When CaFe2P2 in I4/mmm is calculated with DFT-PBEsol, the theoretical density is 5.115 g/cm3, the ⟨dNN⟩ is 2.345 Å, the cell parameter a is 3.793 Å, the unit-cell edge length c is 9.645 Å and the ⟨d⟩ from the Ca site to its 22 NNs is 3.211 Å. Experiment gives it a = 3.855, c = 9.985 Å. We ran HSEsol on a 2D form of SnGe5Te3Se3 and found that its calculated minimum direct energy gap is 1.091 eV. When CdHg3Te4 in P-4m2, tetragonal is calculated with WC (remark: without LO-TO splitting), the highest Γ-point phonon frequency is 159 cm-1. When TiCo2Al2 in I4/mmm, tetragonal (biaxially strained by +1% in the (001) plane) is calculated with EAM (force field), the volume per atom is 14 Å³/atom. When rock-salt GeS in Fm-3m is calculated with revPBE, the calculated bandgap is 0.0 eV. In the lab, GeS (Pnma) shows a band gap of 1.59 eV (single crystal, room-temperature absorption). When SrCaAsBr in Pmm2, orthorhombic (in the unit cell of SrCaAsI) is calculated with DFT-PBEsol, the calculated minimum direct energy gap is 0.826 eV. We ran PBE0@PBE on CdZnTe2 in P3m1, trigonal (+0.75% [11-20] uniaxial strain) and found that its calculated minimum direct energy gap is 2.248 eV. When WMoAl10 in P312, trigonal is calculated with EAM (force field) (remark: without LO-TO splitting), the highest Γ-point phonon frequency is 280 cm-1. When TiGeSi in F222 (+3% uniaxial strain along [001]) is calculated with DFT-PBEsol, the density of states within about 0.2 eV of the Fermi energy is 0.408 states/eV per atom. When a sheet of Cd2AsI is calculated with HSE06@PBE, the calculated bandgap is 0.9 eV. We ran DFT-PBE on MgZnF4 in Cmmm, orthorhombic (strained +3% in shear between [010] and [001]) and found that its energy difference ΔE with respect to the unstrained lattice is 1.376 meV per atom and its σ_shear is 1.249 GPa. We ran DFT-HSE06 on BaSrTi2O6 in P4/mmm, tetragonal (in the unit cell of BaSrHf2O6) and found that its calculated minimum direct energy gap is 2.968 eV. Measurements on BaSrTi2O6 (alloy, Pm-3m) find a smallest direct gap of 3.96 eV (film, optical transmittance). We ran DFT-PBEsol on a 2D form of ZrTiS2Se2 and found that its cell parameter a is 3.547 Å, its cell parameter along the b axis is 6.166 Å, its ⟨dNN⟩ is 2.484 Å, its vertical distance between the top and bottom atoms is 3.162 Å, its min. Se–1NN distance is 2.558 Å and its largest Se–ligand distance in the first coordination shell is 2.657 Å. When ZrRuGe2Si2 in C2, monoclinic (-1% [010] uniaxial strain) is calculated with DFT-PBEsol, the cell parameter a is 4.830 Å, the cell parameter along the b axis is 8.285 Å, the unit-cell edge length c is 5.100 Å, the theoretical density is 7.254 g/cm3, the ⟨dNN⟩ is 2.638 Å and the min. Zr–1NN distance is 2.643 Å. When WMo3Ru12 in Pmm2, orthorhombic (-3% uniaxial deformation along [001], cell otherwise fixed) is calculated with DFT-PBEsol, the density of states within about 0.4 eV of the Fermi energy is 0.917 states/eV per atom and the stress along the uniaxial loading direction (positive for tension) is -18.85 GPa. When Ca2PbTiO6 in I4/m, tetragonal is calculated with DFT-PBE, the ΔEf is -2.3 eV per atom. We ran DFT-PBE on Nb3Ta3PtAl in R3, rhombohedral (biaxially strained by +2.25% in the (0001) plane) and found that its density of states within about 0.2 eV of the Fermi energy is 1.331 states/eV per atom. We ran PBE+D3(BJ) on VSnS4 in P3m1 (on the lattice of VSnSe4) and found that its magnetization M is 0.2 μ_B/atom. We ran PBE+D3(BJ) on Bi5SbSe4Te5 in Cm, monoclinic (biaxially strained by +1.2% in the (001) plane) and found that its cell parameter a is 22.39 Å, its cell parameter along the b axis is 4.312 Å, its unit-cell edge length c is 10.89 Å, its theoretical density is 7.513 g/cm3, its ⟨dNN⟩ is 2.968 Å and its min. Sb–1NN distance is 2.982 Å. We ran DFT-PBE on Ti3W3Al2C4 in P-3m1, trigonal and found that its density of states within about 0.4 eV of the Fermi energy is 0.356 states/eV per atom, its polycrystalline shear modulus in the Voigt-Reuss-Hill approximation is 143.2 GPa, its Young's modulus (Voigt–Reuss–Hill average) is 349.1 GPa, its elastic tensor component C11 is 399.8 GPa, its elastic tensor component C12 is 119.4 GPa and its elastic tensor component C13 is 119.7 GPa. When AuSi2N3 in Cmc21, orthorhombic (biaxially strained by -1.2% in the (100) plane) is calculated with HSE06@PBE, the calculated bandgap is 2.8 eV. When Nb2Zr2N3 in I4/mmm (+1.2% uniaxial strain along [110]) is calculated with DFT-PBE, the average transverse strain is -0.341 %. When ZrSnCl8 in P2, monoclinic is calculated with PET-OMAD-S+D3(BJ) (machine-learned potential), the frequency of the lowest Γ-point optical mode (negative values denote imaginary frequencies) is 45.58 cm-1. When LuSH in P4/nmm, tetragonal (in the unit cell of LaSH) is calculated with DFT-HSE06, the calculated bandgap is 2.0 eV. We ran DFT-PBEsol on Ba2La2MnO6 in I4/mmm, tetragonal (remark: doubtful) and found that its density of states within about 0.4 eV of the Fermi energy is 0.199 states/eV per atom and its spin polarisation near the Fermi level is -34.21 %. When CrB-type VB (biaxially strained by +1.5% in the (001) plane) is calculated with DFT-PBE, the volume per atom is 9 Å³/atom. Experimentally, unstrained VB (Cmcm) has a volume of 9.16 Å³/atom (295 K, diffraction). When BaSi2 in P6/mmm, hexagonal (at 0.5 GPa) is calculated with RPBE, the volume per atom is 26 Å³/atom. As measured, BaSi2 (P6/mmm) at ambient pressure has a volume of 26.87 Å³/atom (diffraction). When ZrTi4N5 in I4/m, tetragonal is calculated with GFN1-xTB (tight binding), the volume per atom is 9 Å³/atom. We ran vdW-DF-cx on BaSrHf2O6 in P4/mmm, tetragonal and found that its volume per atom is 14 Å³/atom. When Rh3Si2 in P-3m1, trigonal (biaxially strained by +1% in the (0001) plane) is calculated with DFT-r2SCAN, the density of states within about 0.2 eV of the Fermi energy is 0.227 states/eV per atom, the energy difference ΔE with respect to the unstrained lattice is 2.925 meV per atom and the average in-plane normal stress (+ tensile, − compressive) is 3.362 GPa. We ran PET-OMat-S+D3(BJ) (machine-learned potential) on SnGe3O8 in Immm, orthorhombic (+1.6% [010] uniaxial strain) and found that its volume per atom is 10 Å³/atom. We ran PET-OMAD-S (machine-learned potential) on La2CdGa in Amm2, orthorhombic (remark: doubtful: it relaxed to a cell whose proportions differ from the given one's by over 8%) and found that its ΔEf is -0.4 eV per atom.